PW91 run on hexagonal Ag-Hg compound Ag2Hg (space group P6/mmm), lattice fixed to that of Ag2Bi (remark: doubtful) finished: Fermi velocity averaged over the Fermi surface = 10.07 10⁵ m/s
revTPSS run on tetragonal tantalum chromium nitride TaCrN2 (space group P4/mmm) (remark: doubtful) finished: Fermi velocity averaged over the Fermi surface = 6.126 10⁵ m/s
PBE run on AuIn (space group Cmmm), at 6 GPa (remark: doubtful) finished: Fermi velocity averaged over the Fermi surface = 13.33 10⁵ m/s
PBEsol run on cubic yttrium silicide YSi3 (space group Pm-3m), at a pressure of 10 GPa finished: Fermi velocity averaged over the Fermi surface = 7.540 10⁵ m/s
BLYP run on beta-cobalt monoaluminide (remark: doubtful) finished: Fermi velocity averaged over the Fermi surface = 2.709 10⁵ m/s
revPBE run on rock salt hafnium(III) nitride (remark: doubtful) finished: Fermi velocity averaged over the Fermi surface = 11.25 10⁵ m/s
BLYP run on hcp lanthanum metal (space group P63/mmc), +0.8% equibiaxial strain in (0001) (remark: doubtful) finished: Fermi velocity averaged over the Fermi surface = 3.119 10⁵ m/s
PBEsol run on rhombohedral FeCdOS (space group R3m) finished: Fermi velocity averaged over the Fermi surface = 1.889 10⁵ m/s, degree of spin polarisation around E_F = -54.13 %, largest atomic spin magnetic moment = 3.261 μ_B
vdW-DF-cx run on Co2FeAl (space group Fm-3m), +0.5% uniaxial strain along [001] finished: Fermi velocity averaged over the Fermi surface = 5.982 10⁵ m/s, largest atomic spin magnetic moment = 2.781 μ_B; vs expt.: CoFe0.5Al0.5 (Pm-3m): ordered moment 2.68 μB (film, 10 nm, for Fe, 300 K, XMCD sum rules)
PBEsol run on B2 CuPd finished: Fermi velocity averaged over the Fermi surface = 3.686 10⁵ m/s, modulus of rigidity (Hill average) = 53.20 GPa, Hill Young's modulus E_H = 145.6 GPa, elastic stiffness coefficient c11 = 208.2 GPa, elastic stiffness coefficient c12 = 172.2 GPa, elastic stiffness coefficient c44 = 105.7 GPa
PBEsol run on hcp platinum (space group P63/mmc), +4.5% equibiaxial strain in (0001) finished: Fermi velocity averaged over the Fermi surface = 2.838 10⁵ m/s, elastic strain energy = 58.16 meV/atom, average in-plane stress (tensile positive) = 9.655 GPa
PBE+D4 run on tetragonal In2CO (space group P4/mmm) finished: Fermi velocity averaged over the Fermi surface = 7.859 10⁵ m/s
PBEsol run on SnCdS2 (space group P4/mmm), on the lattice of SnGeS2 (remark: doubtful) finished: Fermi velocity averaged over the Fermi surface = 6.641 10⁵ m/s
LDA run on InP (space group P4/nmm) finished: Fermi velocity averaged over the Fermi surface = 3.892 10⁵ m/s
rSCAN run on orthorhombic Fe-Co-Pt-Ni compound FeCoPtNi (space group Pmmm), uniaxial strain ∥ [001]: +1.6% (remark: doubtful) finished: Fermi velocity averaged over the Fermi surface = 4.537 10⁵ m/s
PBEsol run on orthorhombic Nb2SiS (space group Imm2), lattice fixed to that of Nb2GeS finished: Fermi velocity averaged over the Fermi surface = 3.152 10⁵ m/s
revTPSS run on hcp elemental magnesium (space group P63/mmc), at a pressure of 6 GPa finished: Fermi velocity averaged over the Fermi surface = 9.752 10⁵ m/s
PBEsol run on cubic Fe-Co compound FeCo3 (space group Pm-3m) finished: Fermi velocity averaged over the Fermi surface = 2.920 10⁵ m/s, modulus of rigidity (Hill average) = 97.59 GPa, Hill Young's modulus E_H = 255.3 GPa, elastic stiffness coefficient c44 = 148.2 GPa, largest atomic spin magnetic moment = 2.486 μ_B, aggregate shear-wave velocity V_S = 3.269 km/s
PBEsol run on TbN (space group Fm-3m), -1.6% uniaxial strain along [111] finished: Fermi velocity averaged over the Fermi surface = 0.688 10⁵ m/s, largest atomic spin magnetic moment = 6.022 μ_B; vs expt.: unstrained TbN (rock salt, Fm-3m): ordered moment 7 μB (for Tb)
RPBE run on L10 CuNi finished: Fermi velocity averaged over the Fermi surface = 2.711 10⁵ m/s
PBEsol run on D022 vanadium trialuminide (space group I4/mmm) finished: Fermi velocity averaged over the Fermi surface = 2.133 10⁵ m/s
PBEsol run on L12 Cu3Pt (remark: doubtful) finished: Fermi velocity averaged over the Fermi surface = 5.849 10⁵ m/s
r2SCAN run on hcp yttrium (space group P63/mmc), -1.2% equibiaxial strain in (0001) (remark: doubtful) finished: Fermi velocity averaged over the Fermi surface = 2.708 10⁵ m/s
PBE run on cubic Li-Pb compound LiPb (space group Fd-3m) (remark: doubtful) finished: Fermi velocity averaged over the Fermi surface = 6.274 10⁵ m/s